Simulation summary

ZnZr3 (space group Pmmn), lattice fixed to that of MgZr3; hybrid DFT (HSE06); theoretical band gap E_g: 0.00 eV
In2GaAl2As5 (space group I-4m2); DFT (r2SCAN); theoretical band gap E_g: 0.99 eV
NaLiNb2S4 (space group P-3m1); DFT-PBEsol; theoretical band gap E_g: 0.59 eV
GaSc2Al2N5 (space group C2); DFT (r2SCAN); theoretical band gap E_g: 3.22 eV
Sr2NbO4 (space group I4/mmm), at p = 20 GPa; AM05; theoretical band gap E_g: 0.00 eV
Sr3PtO4 (space group I4/mmm), lattice fixed to that of Ba3PtO4; RS-DDH; theoretical band gap E_g: 3.58 eV
YScS3 (space group C2/m); HSE06+D3(BJ); theoretical band gap E_g: 2.35 eV
ordered ZrTe0.75Se0.25 (space group C2); LAK; theoretical band gap E_g: 0.00 eV
LaH2I (space group P-3m1), under +5.4% shear between [11-20] and [0001]; DD-r²SCANH; theoretical band gap E_g: 3.67 eV
FrLuO2 (space group P63/mmc); DFT-PBEsol; theoretical band gap E_g: 2.35 eV
HfTiSnS6 (space group R3); DFT (r2SCAN); theoretical band gap E_g: 0.63 eV
AgIn2PS2 (space group I-4m2); hybrid DFT (HSE06); theoretical band gap E_g: 1.20 eV
LuRhH6 (space group R-3m); PBEsol+U+SOC; theoretical band gap E_g: 0.53 eV
Zr4V2CN5 (space group P3m1); mBEEF; theoretical band gap E_g: 0.00 eV
Zr2TiSi6 (space group C222); vdW-DF2; theoretical band gap E_g: 0.00 eV
ScGa3Al2N6 (space group P-4m2); B3LYP; theoretical band gap E_g: 4.11 eV
MgZn5S3Se3 (space group P3m1), ε_biax = +2.4% in the (0001) plane; r²SCAN+D3(BJ)-ATM; theoretical band gap E_g: 2.18 eV
Ag3Au3Zn4 (space group C2/m); hybrid DFT (HSE06); theoretical band gap E_g: 0.00 eV
ordered In0.4Ga0.6N (space group I-4m2); r²SCAN+D3(BJ); theoretical band gap E_g: 0.87 eV; vs observed: In0.4Ga0.6N (alloy, P63mc): band gap 2.05 eV (film, optical transmission)
BAl3P2As2 (space group Pmm2); RS-DDH; theoretical band gap E_g: 1.48 eV
NaAlGeO4 (space group I-4), on the lattice of NaGaGeO4; hybrid DFT (HSE06); theoretical band gap E_g: 5.91 eV
CaMgLaAg (space group F-43m); DFT (r2SCAN); theoretical band gap E_g: 0.00 eV
BaPdAgCd (space group R3m); WC; theoretical band gap E_g: 0.00 eV
Cr3Si (space group Fm-3m), on the lattice of Co3Si; r²SCAN+rVV10 (remark: doubtful); theoretical band gap E_g: 0.00 eV; vs observed: unstrained Cr3Si (A15, Pm-3n): band gap 0 eV (metallic, no gap)